Calculations on AlB7N8 (No. 42) with MACE-MPA-0+D3(BJ) (machine-learned potential) (remark: doubtful: it relaxed to a cell whose proportions differ from the given one's by over 8%) yield a formation energy from the elements of -1.13 eV/atom.
Calculations on the tantalum titanium silicide Ta3TiSi8 (No. 21) (-2.4% uniaxial strain along [010]) with DFT (LDA) yield a theoretical electronic band gap of 0.00 eV.
Calculations on cubic dititanium carbide (-1.5% biaxial strain in the (001) plane) with DFT-PBEsol yield a mean density of states in a window of roughly ±0.4 eV centred on E_F of 0.544 states/eV per atom.
Calculations on the cadmium zinc sulfide CdZnS2 (No. 156) (-0.5% biaxial strain in the (0001) plane) with DFT-PBEsol (remark: without LO-TO splitting) yield a highest optical phonon frequency at Γ of 337 cm^-1.
Calculations on ReO3-type tungstia (-1% biaxial strain in the (001) plane) with DFT-PBE yield a strain energy per atom of 6.640 meV per atom and a mean in-plane stress σ_∥ (positive = tensile) of -6.959 GPa.
Calculations on NiFe (Pm-3m) with PW91 yield a total magnetic moment per atom of 1.74 μ_B/atom. When Fe0.5Ni0.5 (alloy, Fm-3m) is measured, the saturation moment per atom is 1.65 μB (magnetisation).
With DFT-PBEsol, we obtain for alpha-copper indium selenide (+0.75% biaxial strain in the (001) plane) a strain energy per atom of 0.455 meV per atom and a mean in-plane stress σ_∥ (positive = tensile) of 0.448 GPa.
With DFT-PBEsol, we obtain for Pb3CdSeTe3 (No. 47) (-1.2% uniaxial strain along [010]) an a-axis lattice constant of 4.417 Å, a lattice constant b of 6.230 Å, a unit cell dimension c of 8.792 Å, a volumetric mass density of 8.207 g/cm³, an average nearest-neighbor distance of 3.050 Å and a minimum first-shell coordination distance d_min of Pb of 3.048 Å.
With DFT (LDA), we obtain for trimolybdenum silicide (Mo3Si) (No. 223) (on the lattice of Cr3Si) (remark: doubtful) a mean density of states in a window of roughly ±0.2 eV centred on E_F of 0.403 states/eV per atom.
Calculations on BaMnAsCl (No. 8) (+2.4% biaxial strain in the (001) plane) with rev-vdW-DF2 yield a maximum local spin moment of 4.064 μ_B, a strain energy per atom of 6.511 meV per atom and a mean in-plane stress σ_∥ (positive = tensile) of 1.520 GPa.
With DFT-PBEsol, we obtain for B2 WMo (No. 221) (started as CsCl type) a B_0 of 301 GPa.
With HSE03, we obtain for wurtzite cadmium(II) telluride a theoretical electronic band gap of 1.34 eV. As measured, CdTe (P63mc) has a band gap of 1.47 eV (film, UV-Vis absorption).